DFT results

At the MACE-MPA-0 (machine-learned potential) level, HgZn2O3 [P3m1] shows a Voigt–Reuss–Hill shear modulus of 25.68 GPa, an E_Hill of 71.20 GPa, a C11 of 145.1 GPa, a C12 of 76.26 GPa, a C13 of 76.39 GPa and a C33 of 203.4 GPa. According to PBEsol, CoNiAl2 [P2/m] (+1.5% biaxial strain in the (010) plane) has a unit cell dimension a of 4.229 Å, a lattice constant b of 2.662 Å, a c of 4.728 Å, a ρ_calc of 5.769 g/cc, a mean NN distance of 2.499 Å and a minimum distance from Al to its nearest neighbors of 2.499 Å. At the optB86b-vdW level, SnMg [Fm-3m] shows a volume of 26.3 A^3/atom. At the PET-OMat-S (machine-learned potential) level, ordered Hf0.5Ti0.5Ge [R-3m] shows a C44 of 71.85 GPa, an isotropic Poisson ratio (VRH) of 0.357, a longitudinal sound speed in the polycrystalline material of 4.284 km s⁻¹, a transverse acoustic velocity vT in polycrystalline form of 2.020 km s⁻¹ and a Debye characteristic temperature from elastic data of 254.6 K. According to GW (G₀W₀@PBE), Al3P2As [Imm2] (-2.25% uniaxial strain along [001]) has a theoretical band gap of 2.03 eV. At the PBE level, ordered Ge0.25Si0.75 [P-4m2] (+2% biaxial strain in the (100) plane) shows an E_strained − E_unstrained of 9.684 meV per atom and a direction-averaged in-plane stress σip (positive for tension) of 3.559 GPa. According to r2SCAN, Th2Sb2SeO [P2_1/m] (at 3 GPa) has a ρ_calc of 8.962 g/cc, a mean NN distance of 2.604 Å and an average O-site bond length (5 nearest neighbors) of 2.681 Å. At the r2SCAN level, SrAlGeH [P3m1] shows a formation enthalpy of -0.62 eV/atom. According to PBE+D3(BJ), trigonal Se [P3_221] (-0.8% uniaxial strain along [11-20]) has a volume of 24.1 A^3/atom. As measured, unstrained Se (P3121) has a volume of 26.10 Å³/atom (diffraction). According to SevenNet-0 (machine-learned potential), Mn3Fe3Ni2 [P4mm] (remark: without LO-TO splitting) has a highest optical phonon frequency at Γ of 326 cm^-1. According to r2SCAN, Ni (started as fcc) has a B0 of 226 GPa. When Ni (Fm-3m) is measured, the bulk modulus is 183 GPa (isothermal). At the r2SCAN level, ScCu2InO4 [P-3m1] shows a B0 of 145 GPa. According to PBEsol, TaNb2P3 [Immm] has a density of states N(E) averaged over approximately EF ± 0.2 eV of 0.662 states/eV per atom. According to PET-MAD-S 1.6 (machine-learned potential), ordered Zr0.75Ti0.25PtSi [Pm] has a volume of 16.0 A^3/atom. At the PBE+D3(BJ) level, matlockite-type BaFCl (+0.8% biaxial strain in the (001) plane) shows an E_strained − E_unstrained of 0.656 meV per atom and a direction-averaged in-plane stress σip (positive for tension) of 0.460 GPa. According to PBE, YCo3Ga2 [P6/mmm] has a unit cell dimension a of 8.978 Å and a c of 3.838 Å. Experimentally, it has a = 8.819, c = 4.056 Å (diffraction).